Sc4InGaN6 in Pm, substitutional oxygen on the nitrogen site (next to 1 In and 5 Sc), 1-in-12 replacement by mBJ => theoretical largest energy gap near the Fermi level 1.931 eV, theoretical energy gap between occupied and unoccupied states 0.000 eV
GeGa2O4 in Ama2, H substituting for O (site 1 of 3), 1 in 24 by HSE06 => theoretical largest energy gap near the Fermi level 2.328 eV, theoretical energy gap between occupied and unoccupied states 1.247 eV, total spin moment ms of the cell 1 μB, highest spin magnetic moment among all atomic sites 0.083 μB
corundum-type In2S3 by DD-RSH-CAM => theoretical largest energy gap near the Fermi level 1.538 eV, theoretical energy gap between occupied and unoccupied states 1.538 eV [expt.: In2S3 (I41/amd): band gap 2.12 eV (powder, optical characterisation)]
ordered Mg0.25Zn0.75WO4 in P2 by HSE06 => theoretical largest energy gap near the Fermi level 4.493 eV, theoretical energy gap between occupied and unoccupied states 4.493 eV
CdSiP2 in I-42d, substitutional boron on the silicon site, x_B = 6.25% by PBEsol => theoretical largest energy gap near the Fermi level 1.184 eV, theoretical energy gap between occupied and unoccupied states 0.000 eV [expt.: undoped CdSiP2 (I-42d): band gap 2.2 eV]
Pb2O3 in R-3 by HSE06 => theoretical largest energy gap near the Fermi level 2.010 eV, theoretical energy gap between occupied and unoccupied states 2.010 eV
β-B3Si, substitutional lithium on the boron site (site 2 of 4), 1-in-48 replacement by HSE06 (remark: doubtful: the cell isn't fully relaxed) => theoretical largest energy gap near the Fermi level 0.325 eV, theoretical energy gap between occupied and unoccupied states 0.115 eV [expt.: undoped B3Si (Imma): band gap 2.0 eV (diffuse reflectance)]
TiSi3O8 in P3, neutral missing oxygen atom (site 1 of 4), 36 atoms per supercell by DD-RSH-CAM => theoretical largest energy gap near the Fermi level 8.660 eV, theoretical energy gap between occupied and unoccupied states 8.660 eV
Sr2CuSi2O7 in P-42_1m, substitutional indium on the copper site, 1-in-4 replacement by r²SCAN => theoretical largest energy gap near the Fermi level 1.432 eV, theoretical energy gap between occupied and unoccupied states 0.000 eV
Sr2CaWN4 in Pmn2_1, substitutional niobium on the tungsten site, 1-in-4 replacement by r2SCAN+D3(BJ) => theoretical largest energy gap near the Fermi level 2.338 eV, theoretical energy gap between occupied and unoccupied states 0.046 eV
MoOCl3 in C2, neutral missing chlorine atom (site 1 of 3), 30 atoms per supercell by r2SCAN+rVV10 (remark: doubtful: the cell may not be fully relaxed) => theoretical largest energy gap near the Fermi level 1.008 eV, theoretical energy gap between occupied and unoccupied states 0.000 eV
RbInMo2O8 in P-3m1, substitutional nitrogen on the oxygen site (1-fold site), 1-in-24 replacement by HSE06 => theoretical largest energy gap near the Fermi level 2.865 eV, theoretical energy gap between occupied and unoccupied states 1.542 eV, total spin moment ms of the cell 1 μB, highest spin magnetic moment among all atomic sites 0.561 μB
HfSn2S3Se3 in R3, neutral missing selenium atom, 36 atoms per supercell by r²SCAN => theoretical largest energy gap near the Fermi level 0.722 eV, theoretical energy gap between occupied and unoccupied states 0.000 eV
Fe3Al2Si3 in P-1, substitutional hafnium on the iron site (12-fold site), 1-in-12 replacement by HISS => theoretical largest energy gap near the Fermi level 0.578 eV, theoretical energy gap between occupied and unoccupied states 0.578 eV [expt.: undoped Fe3Al2Si3 (P-1): band gap 0.18 eV (polycrystal, Arrhenius plot of resistivity)]
Ga2Al2B3P7 in Cm, neutral antisite gallium on the aluminum sublattice (site 1 of 2), 42 atoms per supercell by r2SCAN+rVV10 => theoretical largest energy gap near the Fermi level 0.759 eV, theoretical energy gap between occupied and unoccupied states 0.759 eV
ordered KTe0.5S1.5 in P2_1/c, substitutional antimony on the tellurium site, 1-in-4 replacement by HSE06 => theoretical largest energy gap near the Fermi level 1.673 eV, theoretical energy gap between occupied and unoccupied states 1.135 eV, total spin moment ms of the cell 1 μB, highest spin magnetic moment among all atomic sites 0.266 μB